Computed values

Compound  Symmetry  Case  observed  Functional  Remark  Result
In3Ga2AlN6  P3m1  -  -  DFT (PBEsol)  doubtful: the gap is so narrow that the bands may be crossed or inverted  calculated E_gap 0.08 eV
Bi-I  -  -  highest zone-centre phonon 98 cm⁻¹ (rhombohedral (A7), Raman)  BLYP  doubtful: it relaxed to a cell whose proportions differ from the given one's by over 8%; without LO-TO splitting  highest-frequency Γ mode without LO–TO splitting 112 cm-1
TlAgS2  I-4m2  -  -  DFT (PBEsol)  -  mean density of states in a window of roughly ±0.2 eV centred on EF 0.698 states/eV per atom; average electron speed at the Fermi level 4.363 10⁵ m/s
GaZn  P4/mmm  -  -  DFT-LDA  -  cell volume per atom 15.7 Å³ per atom
SnPbSTe  R3m  -  -  PET-OMAD-S (machine-learned potential)  without LO-TO splitting  highest-frequency Γ mode without LO–TO splitting 165 cm-1
InN  P6_3/mmc  -  InN (P63mc): density 6.81 g/cm³ (298 K)  DFT (PBEsol)  -  theoretical density 8.317 g/cm³; avg. NN distance rNN 2.345 Å; a-axis lattice constant 3.248 Å; c lattice constant 5.629 Å; minimum distance from In to any other atom 2.345 Å
AlSc3N4  Pmmm  -0.75% biaxial strain in the (100) plane  -  TPSS  -  calculated smallest direct gap 0.329 eV
AlLaSc2O6  R3  -  -  MACE-MPA-0 (machine-learned potential)  -  cell volume per atom 12.2 Å³ per atom